First-principles data

HSE06+D3 run on C7H3ClN2O2 [P-1], +0.75% biaxial strain in the (001) plane finished: calculated smallest direct gap = 3.907 eV, hole mass (harmonic mean over directions) = 3.271 m_e, energy relative to the unstrained cell = -0.110 meV/atom, mean in-plane stress, positive in tension = 0.141 GPa
r2SCAN run on Al4Ga2P3Sb3 [P-4m2], -1.2% biaxial strain in the (001) plane finished: hole mass (harmonic mean over directions) = 0.216 m_e, energy relative to the unstrained cell = 2.584 meV/atom, mean in-plane stress, positive in tension = -1.399 GPa
r2SCAN run on NiCoCaGe2 [I-4m2] finished: lowest optical phonon at the zone centre (negative if imaginary) = 123.7 cm⁻¹
PBEsol run on TiCaCl5 [C2/c] finished: volume = 26.0 Å³/atom
rMS-RPBEl run on ordered Mg0.5Zn0.5Pd [Fm-3m] finished: volume = 14.8 Å³/atom
HSE06 run on CoMoTi2 [Fm-3m] finished: calculated band gap = 0.00 eV
PET-OMat-S (machine-learned potential) run on MoP (molybdenum phosphide) [P6_3/mmc], +2% biaxial strain in the (0001) plane finished: lowest optical phonon at the zone centre (negative if imaginary) = 155.9 cm⁻¹
r2SCAN+D3(BJ) run on Ga4BP5 [R3m], at 6 GPa finished: calculated smallest direct gap = 1.073 eV
PBEsol run on SnSb2O6 [C2/c], -2.4% biaxial strain in the (001) plane finished: volume = 12.5 Å³/atom
SOGGA11 run on Ni2MnSb [P4/mmm] finished: density of states within about 0.4 eV of the Fermi level = 0.815 states/eV per atom, largest spin moment on one atom = 3.167 μB
BEEF-vdW run on Sr2AlNbO6 [Fm-3m], +2.25% biaxial strain in the (111) plane, other dimensions held (remark: doubtful: the result may have an error that comes from the set-up or the analysis) finished: hole mass (harmonic mean over directions) = 1.313 m_e
PBEsol run on ordered GaTa0.25Nb0.75O4 [C2], -3.6% uniaxial strain along [001], other dimensions held finished: energy relative to the unstrained cell = 14.89 meV/atom, uniaxial stress, positive in tension = -12.22 GPa
v2-sregTM run on Fe3Pt2Pd3 [R-3m] (remark: not the ground state) finished: density of states within about 0.2 eV of the Fermi level = 0.699 states/eV per atom, spin polarisation near the Fermi level = -49.14 %, largest spin moment on one atom = 3.122 μB
SevenNet-l3i5 (machine-learned potential) run on Sc3O [R-3c] finished: shear modulus (Hill average) = 48.16 GPa, Young's modulus (Hill average) = 127.4 GPa, elastic constant C11 = 187.9 GPa, elastic constant C12 = 80.98 GPa, elastic constant C13 = 85.06 GPa, elastic constant C33 = 198.2 GPa
r2SCAN run on Au12Bi3Sb [Fmm2] finished: density of states within about 0.4 eV of the Fermi level = 0.354 states/eV per atom
PBEsol run on ordered Ba0.5Ca0.5N2 [C2], +1.5% shear strain between [001] and [010] finished: density of states within about 0.2 eV of the Fermi level = 0.432 states/eV per atom, energy relative to the unstrained cell = 0.399 meV/atom, shear stress = 0.558 GPa
GFN1-xTB (tight binding) run on WSSe [R3m] (remark: doubtful: it relaxed to a cell whose proportions differ from the given one's by over 8%) finished: calculated band gap = 1.51 eV; vs experiment: WSSe (R3m): optical gap 1.84 eV (film, 1 layer, photoluminescence band centre)
LDA run on ordered SrIrGe0.5Si0.5 [P4mm] (remark: doubtful: it relaxed to a cell whose proportions differ from the given one's by over 8%) finished: volume = 22.2 Å³/atom
BEEF-vdW run on SnZnV4C2 [P-6m2] finished: density of states within about 0.2 eV of the Fermi level = 0.699 states/eV per atom
TASK run on SiO2 (silica) [P6_322], -2.4% uniaxial strain along [11-20] finished: mean electron mass = 0.58 m_e; vs experiment: SiO2 (amorphous): electron mass 0.5 m_e (film, tunnelling effective mass, thermally grown thin oxide, Fowler-Nordheim tunnelling)
HSE06 run on Ga4Pb4GeS12 [P-42_1c], +2.4% biaxial strain in the (001) plane finished: calculated band gap = 3.29 eV; vs experiment: unstrained Ga4Pb4GeS12 (P-421c): band gap 2.35 eV (optical spectrum)
PET-OMat-S (machine-learned potential) run on Ti4AlGeC2 [P-6m2] (remark: without LO-TO splitting) finished: top optical phonon = 639 cm-1
rVV10 run on C8H8P2Se2 [C2/c], at 3 GPa finished: volume = 11.1 Å³/atom
revTPSS run on Ni3Rh2 [I4/mmm] (remark: doubtful) finished: energy of formation = 0.07 eV/atom
vdW-DF-C09 run on Ca4Bi2O [I4/mmm] finished: calculated band gap = 0.81 eV
SevenNet-l3i5 (machine-learned potential) run on Sc2RuBi3O9 [P-3m1] finished: volume = 13.5 Å³/atom
HSE06 run on Rh4Pt [I4/m] finished: lowest optical phonon at the zone centre (negative if imaginary) = 160.0 cm⁻¹
PBEsol run on MoTaN2 [Pmm2], Pmm2 order with 50% unlike pairs finished: density of states within about 0.4 eV of the Fermi level = 0.385 states/eV per atom, energy relative to the Pmm2 order with 17% unlike pairs = -10.06 meV/atom
LAK run on PbTiO3 (lead titanate) [R-3c] finished: calculated band gap = 2.13 eV
PET-OMat-S (machine-learned potential) run on Pd3AuSn6 [R-3m] finished: shear modulus (Hill average) = 16.42 GPa, Young's modulus (Hill average) = 46.00 GPa, elastic constant C11 = 93.19 GPa, elastic constant C12 = 75.63 GPa, elastic constant C13 = 59.44 GPa, elastic constant C33 = 121.9 GPa
PBEsol run on Ga4Rh2Sc [R-3m] finished: density of states within about 0.2 eV of the Fermi level = 0.491 states/eV per atom, shear modulus (Hill average) = 37.94 GPa, Young's modulus (Hill average) = 104.1 GPa, elastic constant C11 = 212.6 GPa, elastic constant C12 = 128.0 GPa, elastic constant C13 = 77.43 GPa
BEEF-vdW run on Mg6MnO8 [Fm-3m] finished: energy of formation = -2.64 eV/atom